Simulation summary

AuGe4GaSb4 [P2], at 3 GPa | HSE03 | electronic DOS in a window of about ±0.2 eV centered on the Fermi energy 0.371 states/eV per atom
C10H14N4NiO10 [P-1], at 6 GPa | HSEsol | computed E_gap 3.59 eV
Cu2SnBaP2 [P-3m1] | r²SCAN | electronic DOS in a window of about ±0.2 eV centered on the Fermi energy 0.249 states/eV per atom
BiTe [Fm-3m] | HSE06 | V/N 33.1 A^3/atom [expt.: volume 33.85 Å³/atom (diffraction)]